Task: estimate the DFT-r2SCAN result for As3 Ga3 N1 Sb1 (#38) (lattice parameters set to Ga3AlNAs3 values) (remark: without LO-TO splitting).
Answer: highest Γ-point phonon frequency 536 cm^-1

Task: estimate the DFT-PBEsol result for Mg2ZnO3 (Immm) (+1.2% shear strain between [010] and [100]) (remark: without LO-TO splitting).
Answer: highest Γ-point phonon frequency 489 cm^-1

Task: estimate the DFT-r2SCAN result for alpha-cesium antimony chloride (#164) (remark: without LO-TO splitting).
Answer: highest Γ-point phonon frequency 300 cm^-1
When Cs3Sb2Cl9 (orthorhombic beta phase, Pnma) is measured, the highest zone-centre phonon is 315 cm⁻¹ (single crystal, 300 K, Raman spectroscopy).

Q: What does DFT-r2SCAN give for Ir5 Ta1 (#12) (remark: without LO-TO splitting)?
A: The highest Γ-point phonon frequency is 175 cm^-1.

Task: estimate the DFT-r2SCAN result for Ti2Sn (P63/mmc) (+1.5% biaxial strain in the (0001) plane) (remark: without LO-TO splitting).
Answer: highest Γ-point phonon frequency 289 cm^-1

Q: What does DFT-PBEsol give for ScIn2GaN4 (C2/m) (+3% biaxial strain in the (010) plane, other dimensions held) (remark: without LO-TO splitting)?
A: The highest Γ-point phonon frequency is 554 cm^-1.

Q: What does DFT-PBEsol give for Au1 Co2 Zr2 (#71) (remark: without LO-TO splitting)?
A: The highest Γ-point phonon frequency is 280 cm^-1.

Task: estimate the DFT-PBEsol result for Ti4C5 (I4/m) (remark: without LO-TO splitting).
Answer: highest Γ-point phonon frequency 616 cm^-1

Q: What does DFT-PBEsol give for Cl6 K2 Rb1 Sc1 (#148) (+1% [11-20] uniaxial strain) (remark: without LO-TO splitting)?
A: The highest Γ-point phonon frequency is 282 cm^-1.

Task: estimate the optB88-vdW result for YSeI (Pmmn) (-3% biaxial strain in the (001) plane, other dimensions held) (remark: without LO-TO splitting).
Answer: highest Γ-point phonon frequency 236 cm^-1

Task: estimate the PET-OMAD-S (machine-learned potential) result for Al1 Ca1 Hf1 Pt2 (#119) (remark: without LO-TO splitting).
Answer: highest Γ-point phonon frequency 296 cm^-1

Q: What does DFT-PBEsol give for Bi1 In1 Se2 (#166) (remark: without LO-TO splitting)?
A: The highest Γ-point phonon frequency is 129 cm^-1.

Q: What does DFT-PBEsol give for w-BN (P63mc) (-1% biaxial strain in the (11-20) plane) (remark: without LO-TO splitting)?
A: The highest Γ-point phonon frequency is 1131 cm^-1.
When unstrained BN (hexagonal, AA' stacking, P63/mmc) is measured, the highest zone-centre phonon is 1367 cm⁻¹ (infrared spectroscopy).

Task: estimate the DFT-r2SCAN result for F6 In1 Ta1 (#148) (remark: without LO-TO splitting).
Answer: highest Γ-point phonon frequency 686 cm^-1

Q: What does DFT-PBEsol give for Ga4NAs3 (Pmm2) (remark: without LO-TO splitting)?
A: The highest Γ-point phonon frequency is 533 cm^-1.

Task: estimate the PET-OMat-S (machine-learned potential) result for Al1 Co2 Ni1 (#123) (under uniaxial strain of -3% in the [110] direction, other dimensions fixed) (remark: without LO-TO splitting).
Answer: highest Γ-point phonon frequency 381 cm^-1

Task: estimate the DFT-PBEsol result for Sn3InO (Pm-3m) (+2% biaxial strain in the (001) plane) (remark: without LO-TO splitting).
Answer: highest Γ-point phonon frequency 89 cm^-1

Q: What does DFT-HSE06 give for ordered In0.5Ga0.25Al0.25N (#156) (remark: without LO-TO splitting)?
A: The highest Γ-point phonon frequency is 773 cm^-1.

Task: estimate the DFT-PBEsol result for L12 NbRu3 (-2.4% (111) biaxial strain) (remark: without LO-TO splitting).
Answer: highest Γ-point phonon frequency 241 cm^-1

Q: What does MACE-MPA-0 (machine-learned potential) give for P3 S1 Sc4 (#65) (remark: without LO-TO splitting)?
A: The highest Γ-point phonon frequency is 331 cm^-1.

Q: What does DFT-PBEsol give for delafossite RhPdO2 (-1% [11-20] uniaxial strain) (remark: without LO-TO splitting)?
A: The highest Γ-point phonon frequency is 673 cm^-1.
As measured, unstrained RhPdO2 (delafossite, R-3m) has a highest zone-centre phonon of 664 cm⁻¹ (A1g, highest of Raman-active modes only, Raman scattering).

Q: What does HSEsol give for Cr2 Ti1 (#227) (remark: without LO-TO splitting)?
A: The highest Γ-point phonon frequency is 423 cm^-1.

Task: estimate the DFT-r2SCAN result for Bi1 Cs1 Na2 (#59) (remark: without LO-TO splitting).
Answer: highest Γ-point phonon frequency 183 cm^-1

Q: What does DFT-PBEsol give for As1 Ga2 In2 N3 (#25) ((010)-plane biaxial strain: +3.6%, cell clamped out of plane) (remark: without LO-TO splitting)?
A: The highest Γ-point phonon frequency is 501 cm^-1.

Q: What does vdW-DF3-opt2 give for Au1 H2 I4 Rb1 (#23) (remark: without LO-TO splitting)?
A: The highest Γ-point phonon frequency is 699 cm^-1.

Q: What does DFT-PBEsol give for Bi1 Ga1 S3 (#11) (remark: without LO-TO splitting)?
A: The highest Γ-point phonon frequency is 403 cm^-1.

Task: estimate the DFT-r2SCAN result for Heusler Co2MnSn (remark: without LO-TO splitting).
Answer: highest Γ-point phonon frequency 249 cm^-1

Task: estimate the PET-MAD-S 1.6 (machine-learned potential) result for Pd1 V4 (#139) (remark: without LO-TO splitting).
Answer: highest Γ-point phonon frequency 294 cm^-1

Task: estimate the DFT-HSE06 result for As1 Au1 Ca2 (#225) (remark: without LO-TO splitting).
Answer: highest Γ-point phonon frequency 192 cm^-1

Task: estimate the PET-MAD-S 1.6 (machine-learned potential) result for ordered AgBS0.5TeSe0.5 (#5) (remark: without LO-TO splitting).
Answer: highest Γ-point phonon frequency 613 cm^-1

Q: What does optB88-vdW give for La1 Na1 Te2 (#166) (remark: without LO-TO splitting)?
A: The highest Γ-point phonon frequency is 166 cm^-1.

Task: estimate the DFT-r2SCAN result for K1 S3 Sn1 (#2) (-3% (001) biaxial strain) (remark: without LO-TO splitting).
Answer: highest Γ-point phonon frequency 475 cm^-1